Crystal  Symmetry  Case  Functional  Remark  Result  lab value
AuRhO2  P63/mmc  -  DFT (PBEsol)  -  theoretical E_g (direct) 0.996 eV  -
TeS2  R-3m  -1% biaxial strain in the (0001) plane  vdW-DF3-opt2  -  theoretical E_g (direct) 0.453 eV  -
CdCN2  R-3m  -  GW (G0W0@HSE06)  -  theoretical E_g (direct) 4.258 eV  -
Na2LiAs  P63/mmc  -  HSE06 hybrid DFT  -  theoretical E_g (direct) 1.116 eV  -
Li2PtO3  C2/m  +2.25% uniaxial strain along [100]  HSE06 hybrid DFT  -  theoretical E_g (direct) 3.813 eV  unstrained Li2PtO3 (C2/m): band gap 2.3 eV (UV-visible reflectance)
wurtzite MgSe  -  (11-20) biaxial strain, ε = +0.75%  M06-2X  -  theoretical E_g (direct) 5.757 eV  unstrained MgSe (zinc blende, F-43m): band gap 4.05 eV (300 K)
MgHf2O5  Cmcm  -  r2SCAN meta-GGA  -  theoretical E_g (direct) 5.415 eV  -
ordered Ba0.5Sr1.5MgAs2  Cm  -  GLLB-SC  -  theoretical E_g (direct) 2.404 eV  -
ordered CaHg0.5Zn0.5S2  R3m  -  HSE06 hybrid DFT  -  theoretical E_g (direct) 1.993 eV  -
Ga3BP4  Pmm2  -  HSE12s  -  theoretical E_g (direct) 1.578 eV  -
BaTa2O6  C2/m  -  HSE06 hybrid DFT  -  theoretical E_g (direct) 5.730 eV  BaTa2O6 (tetragonal, P4/mbm): band gap 3.8 eV
ordered Sn0.25Ge0.5Si0.25O2  P2/m  -  PBE0  -  theoretical E_g (direct) 4.650 eV  -
ordered Mg0.75Zn0.25Se0.5Te0.5  R3m  -  TM  -  theoretical E_g (direct) 1.631 eV  -
SnSi2Ge3  I-4m2  -  DFT-LDA  -  theoretical E_g (direct) 0.190 eV  -
LaTaO4  C2/m  -  HSE06 hybrid DFT  -  theoretical E_g (direct) 5.735 eV  -
RbInO2  R3m  -  HSEsol  -  theoretical E_g (direct) 3.869 eV  -
BeHgGeSe4  I-4  -  HISS  -  theoretical E_g (direct) 2.204 eV; direction-averaged hole mass m_h (harmonic mean) 0.312 m_e; Hill shear modulus 26.88 GPa; VRH-averaged elastic modulus E 67.78 GPa; elastic stiffness constant C11 70.45 GPa; elastic stiffness constant C12 31.15 GPa  -
ordered Cd0.5Zn0.5In2O4  R3m  -  M08-SO  -  theoretical E_g (direct) 4.823 eV  -
BaHfS3  C2/m  -  DFT (PBEsol)  doubtful: the gap is so narrow that the bands may be crossed or inverted  theoretical E_g (direct) 0.138 eV  -
Pb2SnSTe2  P3m1  +1.6% biaxial strain in the (0001) plane, other dimensions held  vdW-DF3-opt2  -  theoretical E_g (direct) 0.433 eV  -
ordered Mg0.2Zn0.8S0.8Se0.2  Imm2  -  HISS+SOC  -  theoretical E_g (direct) 3.559 eV  -
SrV2PdSe8  P-3  -  HSE06 hybrid DFT  -  theoretical E_g (direct) 0.928 eV; direction-averaged hole mass m_h (harmonic mean) 0.802 m_e  -
CsSbCl6  R-3  -2.4% biaxial strain in the (0001) plane  DFT-LDA  -  theoretical E_g (direct) 1.488 eV  -
K2HfWO6  Fm-3m  -  HSE06 hybrid DFT  -  theoretical E_g (direct) 3.461 eV; Hill shear modulus 121.5 GPa; VRH-averaged elastic modulus E 300.7 GPa; ν_VRH 0.237; polycrystalline longitudinal elastic wave velocity v_l 7.146 km s⁻¹; transverse wave speed c_T in a polycrystalline solid 4.194 km s⁻¹  -